Computed values

Within transition-state theory on optB88-vdW//r²SCAN+rVV10, the reaction O-H* + HfCp2Me2 → O-Hf(C5H5)Me2* + CpH (HfCp2Me2 = bis(cyclopentadienyl)dimethylhafnium) on amorphous Al<sub>2</sub>O<sub>3</sub> with 7.2 OH per 100 Å² of surface (1.11 nm² slab cell, gas phase at 10 Pa) (remark: r2SCAN+rVV10 missed its lab check on sticking probabilities; a lower path may exist; includes a surface proton's move; one patch of a glass that a learned potential made; the slab has a lower form; with estimated vibrations) is found to have a log10 of the first-order rate constant for reaction of the adsorbed species, in s⁻¹, at 250 °C of 7.4.
aqueous [Zr(HPO4)(OH)3(H2O)2]⁻ (distorted octahedral, singlet, ligand bound by 1 phosphoryl O, protonated at phosphoryl O; ligand, in any protonation state: phosphate) was studied in B3LYP-D4/C-PCM with no outer waters, where its internuclear distance between the most positively charged H and the O bonded to it equals 0.972 Å, its zero-point energy equals 295.1 kJ/mol and its coordination number of the Zr center equals 6.
the cubic lead(1 0 0) surface (Fm-3m, no. 225) (non-reconstructed) was studied in LDA on rescaled PBEsol geometries (remark: not checked against measurements), where its workfunction equals 4.1 eV. Experimentally, it has a work function of 4.01 eV ((100) face).
Within HSE06 on r²SCAN+rVV10 geometries, a free-standing (111) film of 3 cation layers cut from polar orthorhombic (Pca21) Hf0.5Zr0.5O2 (polar axis c, Hf and Zr in alternate planes, with 4 H2O taken up on each face and 1 × (H⁺ taken off on the positive face and H⁺ added on the negative face) per 45 Å² cell) (remark: not checked against measurements) is found to have a surface energy per unit area (mean of both faces, relative to the crystal and free H2O at 0 K) of -0.2 J m⁻², a relative energy ΔE taking the bulk m-phase (P21/c) and isolated H<sub>2</sub>O at 0 K as zero of -25.5 meV per cation, a bulk energy of the parent phase with respect to monoclinic P21/c bulk of 66.5 meV per cation and a ΔE<sub>ads</sub> per cell for H<sub>2</sub>O on the clean film (negative for exothermic adsorption) of -8.095 eV.
Within optB88-vdW//rev-vdW-DF2, D023 zirconium trialuminide (I4/mmm, no. 139) is found to have an enthalpy of formation of -0.5 eV per atom. When it is measured, the formation enthalpy is -196 kJ/mol (Knudsen effusion).
the homogeneous gas-phase protolytic reaction between WCl<sub>6</sub> and CH<sub>3</sub>OH producing W(CH<sub>3</sub>O)Cl<sub>5</sub> and HCl was studied in ωB97M-V//ωB97X-D3(BJ) (ωB97X-V for some structures), where its Eckart tunneling correction factor for the highest transition state at 100 °C equals 1.4, its Eckart tunneling correction factor for the highest transition state at 200 °C equals 1.2, its Eckart tunneling correction factor for the highest transition state at 300 °C equals 1.2 and its Eckart tunneling correction factor for the highest transition state at 400 °C equals 1.1.
a substitutional fluorine impurity (F_O) in amorphous In-Ga-Zn-O of composition In:Ga:Zn = 3:1:2 (at an O site originally bonded to Zn at 1.94 Å, Ga at 1.95 Å, Zn at 2.06 Å, In at 2.24 Å, Fermi level at the conduction band minimum, against ½F2 and ½O2) was studied in DD-PBE0 (remark: a learned potential made the glass; not checked against measurements; one site in one model; may include the glass's own relaxation; includes a lasting rearrangement of the glass), where its energy required to form the defect in charge state -1 equals 1.96 eV.
TiO<sub>2</sub>:Sn (rutile, 1 Sn_Ti in 8 f.u.) (+2% biaxially strained (110) film, Cm structure) was studied in r²SCAN+rVV10 (remark: not checked against measurements), where its deformation energy vs. the unstressed lattice equals 32.2 meV per formula unit and its mean of the two in-plane principal stresses (tension taken as positive) equals 7.4 GPa.
A Ga atom (neighbours O at 1.82, 1.85, 1.89 and 1.95 Å; nearest metal Ga at 3.03 Å; 2.82 Å from the defect) at interstitial H (charge 0; as H on metal; nearest metals Zn at 1.7 Å, Ga at 2.2 Å, Zn at 2.8 Å, Ga at 2.8 Å and Ga at 3.0 Å) in am-InGaZnO<sub>4</sub> was studied in DFT (r2SCAN) (remark: a learned potential made the glass; this method's Ga and In couplings were 30 to 70% too small in two measured radicals; the isotropic part lacks core polarization; this form is never the stable one in HSE06), where its isotropic hyperfine parameter for ⁶⁹Ga equals -46.4 MHz, its smallest-magnitude principal value of the ⁶⁹Ga hyperfine tensor equals -44.1 MHz, its ⁶⁹Ga HFC tensor principal value of intermediate magnitude equals -47.3 MHz and its largest-magnitude principal component of the gallium-69 hyperfine interaction equals -47.7 MHz.
the CsCl-type RuSi(110) slab with one Ti-for-Si substitution 4.2 Å below its Ru/Si-terminated surface was studied in rev-vdW-DF2 (remark: this method missed its lab check on pure metals), where its substitutional formation energy E<sub>form</sub> (Ti supplied by solid titanium, Si removed to solid silicon) equals -0.99 eV.
Within rev-vdW-DF2, the surface reaction CH<sub>2</sub>CHCHCH<sub>2</sub>O* + O* ⟶ CH<sub>2</sub>CHCCH<sub>2</sub>O* + OH* on the Ru(10-15) slab is found to have a transition-state C–H bond length for the bond being broken of 1.41 Å, a H-O bond length in the transition state (forming bond) of 1.23 Å, an abs(ν<sub>imag</sub>) at the TS, rigid slab of 1392 cm^-1, a net Bader charge of the adsorbate at the transition state of -1.53 e and a zero-point vibrational energy correction to the forward reaction barrier of -0.21 eV.
the reaction Ti(C<sub>6</sub>H<sub>6</sub>)<sub>2</sub>(g) + 2/3 Si<sub>3</sub>H<sub>8</sub>(g) → TiSi<sub>2</sub>(s) + 2 C<sub>6</sub>H<sub>6</sub>(g) + 8/3 H<sub>2</sub>(g) was studied in CCSD(T) with measured sublimation enthalpies and rev-vdW-DF2's formation energy of the solid, where its reaction enthalpy at 298 K equals -2.22 eV.
An O atom (bonded to 3 Ga; 3.45 Å from the defect) (the lower in shift of 2 such) at an O vacancy holding one H (charge -1; as H on metal; the missing O was bonded to 4 Ga; nearest metals Ga at 1.2 Å, Ga at 1.5 Å, Ga at 3.2 Å, Ga at 3.4 Å and Ga at 3.4 Å) in am-Ga<sub>2</sub>O<sub>3</sub> was studied in DFT (r2SCAN) (remark: not checked against measurements; a learned potential made the glass; metals trap two of the electrons, and in HSE06 such forms are almost never as stable as charge +1; without the cell's charged background, about 0.2 eV higher per unit of positive charge; with the core hole its sign may differ), where its initial-state O 1s binding energy relative to the average for oxygen in the defect-free film equals -0.37 eV and its initial-state ΔBE(O 1s) vs. the same atom without the defect equals 0.00 eV.
wurtzite AlN doped with 33.3% Lu on the cation sites ((0001) film, +2% biaxial strain, one Al<sub>32</sub>Lu<sub>16</sub>N<sub>48</sub> SQS, lowest-barrier unconstrained switching path found, 48 f.u.) was studied in r²SCAN+rVV10, where its saddle-point volume per cation site equals 24.88 Å³, its transition-state c/a ratio equals 1.491 and its theoretical VBM–CBM gap (at the transition state) equals 3.0 eV.
Within ωB97X-D3(BJ), the reactant complex (RC) of the protolysis HfF<sub>4</sub>(g) + N<sub>2</sub>H<sub>4</sub>(g) → Hf(NH<sub>2</sub>NH)F<sub>3</sub>(g) + HF(g) (singlet spin state) is found to have a hydrogen–fluorine distance for the bond that the reaction forms of 2.15 Å and a Mayer bond order (MBO) of the H–F bond created during the reaction of 0.03.
Within r²SCAN+rVV10//rev-vdW-DF2, the surface reaction CHCHCHCH(C)O* + O* ⟶ CHCCHCH(C)O* + OH* on the Mo(111) slab (remark: not checked against measurements) is found to have a Δ<sub>r</sub>E for separately adsorbed species of 0.64 eV.
The reaction O-H* + Ru(tmm)(CO)3 → O-Ru(CO)3(tmm·H)* (Ru(tmm)(CO)3 = tricarbonyl(trimethylenemethane)ruthenium) at a full inhibitor layer of butylphosphonic acid (bound by BuPO3H2 + OH* → PC4H10O3* + H2O; 3.3 per nm²), less one molecule per cell, on amorphous HfO2 with 6.7 OH per nm² (1.19 nm² cell, gas at 10 Pa) was studied in transition-state theory on ωB97M-V//r²SCAN+rVV10 (remark: not checked against measurements; a product has no bond to the surface, and might desorb; from a constrained structure, not a true saddle; one patch of a glass that a learned potential made; the true top may be higher; with estimated vibrations), where its log10 of the reverse rate constant in s⁻¹ at 250 °C equals 3.0.
wurtzite Al0.75Sc0.25N with Ca on 8.33% of the cation sites and Hf on 8.33% of the cation sites (stress-free, one quasi-random Al28Sc12Hf4Ca4N48 cell, single domain) was studied in hybrid DFT (HSE06) (remark: not checked against measurements), where its piezoelectric coefficient e<sub>33</sub> equals 2.64 C/m², its piezoelectric coefficient e<sub>31</sub> equals -0.72 C/m², its piezoelectric coefficient e<sub>15</sub> equals -0.26 C/m² and its substrate-clamped piezoelectric coefficient (e<sub>31</sub>,f) equals -2.54 C/m².
Within B3LYP-D4/C-PCM, the fourth transition state in the aqueous cleavage of the Si-N bond of Si(NHSiH3)(NH2)2-NHSiH3 (a cluster model of silicon nitride) by HF (3 further explicit waters, etchant at 1 mol/L, associative path; at this point: Si-N breaks) is found to have an internuclear distance of the scissile Si–N bond to the leaving group of 2.621 Å and an absolute value of the imaginary frequency of 91 cm^-1.
a free-standing (110) film of 8 cation layers cut from monoclinic (P21/c) ZrO2 (with 3 NH3 taken up on each face per 39 Å² cell) was studied in PBEsol on r²SCAN+rVV10 geometries (remark: not checked against measurements), where its surface energy per unit area (mean of both faces, relative to the crystal and free NH3 at 0 K) equals 0.2 J m⁻², its relative energy ΔE taking the bulk m-phase (P21/c) and isolated NH<sub>3</sub> at 0 K as zero equals 63.9 meV per cation and its ΔE per adsorbed NH<sub>3</sub> with respect to the clean film (negative when adsorption is favored) equals -0.930 eV.
CH<sub>3</sub>COH* → CH<sub>2</sub>COH* + H* on Rh(111) was studied in r²SCAN+rVV10//rev-vdW-DF2 (remark: not checked against measurements; the slab's lower magnetic state isn't used), where its Δ<sub>r</sub>E for separately adsorbed species equals -0.20 eV.
Within rev-vdW-DF2//PBE0-D3(BJ), the gas-phase reaction Al(CH2CHCH2)(CH3)2 → AlH(CH3)2 + CH2CCH2 (remark: the same calculation in ωB97M-V missed its lab check on main-group barriers; the saddle lies below the separated products; a bond opens before this saddle, over an unknown barrier) is found to have an Eyring activation enthalpy at 298 K (single step) of 161.1 kJ/mol.
I/HfSi(210) (adatom, Si-terminated surface, b < c < a) was studied in RPBE//rev-vdW-DF2 (remark: the same calculation in rev-vdW-DF2 missed its lab check), where its chemisorption or physisorption energy (negative if bound) equals -2.48 eV and its formation energy with HI(g) and H<sub>2</sub>(g) as reference states equals -1.44 eV.
Within ωB97M-V//r²SCAN+rVV10, SiHCl<sub>3</sub>/α-quartz SiO<sub>2</sub>(0001), geminal silanol density 9.7 nm⁻² (molecularly adsorbed at 0.70 per nm²) (remark: the same calculation in r2SCAN+rVV10 missed its lab check) is found to have an E<sub>slab</sub>+ads − E<sub>slab</sub> − E<sub>ads</sub>,free of -0.39 eV.